DFT results

We ran rev-vdW-DF2 on In2Sb2S3Te3 (P2/m) and found that its volume is 27.5 A^3/atom.
When MgTeMoO6 (P2_12_12) ((001) plane strained biaxially by +3%) is calculated with r²SCAN+rVV10, the volume is 13.4 A^3/atom. As measured, unstrained MgTeMoO6 (P21212) has a volume of 13.12 Å³/atom (296 K, diffraction).
We ran DFT (r2SCAN) on Cs2LiRhF6 (P-3m1) (+2% uniaxial strain parallel to [11-20]) and found that its volume is 17.3 A^3/atom.
We ran DFT-PBEsol on CaIn5O8 (F-43m) (10 GPa) and found that its volume is 13.4 A^3/atom.
When Rh2Pd3 (R-3m) (6 GPa) is calculated with PET-MAD-S 1.6 (machine-learned potential), the volume is 14.0 A^3/atom.
When In7N3Sb2As2 (P1) (0.5 GPa) is calculated with DFT-PBEsol, the volume is 22.8 A^3/atom.
When Ag2CuAl3 (P3m1) is calculated with DFT-PBEsol, the volume is 15.4 A^3/atom.
We ran DFT-PBEsol on Ru3CoAl4 (I4/mmm) (+0.5% biaxial strain in the (110) plane) and found that its volume is 12.8 A^3/atom.
When Sc3As2Te (P-3m1) is calculated with DFT-PBEsol, the volume is 21.4 A^3/atom.
We ran SevenNet-l3i5 (machine-learned potential) on Sc3Ni2Ag3 (P-62m) and found that its volume is 17.7 A^3/atom.
When Ta3Cr5 (Cmmm) (-1.5% uniaxial strain parallel to [010]) is calculated with DFT (r2SCAN), the volume is 13.8 A^3/atom.
When C6H16Al2Cl4N2 (P-1) is calculated with HSE06+D3, the volume is 11.4 A^3/atom.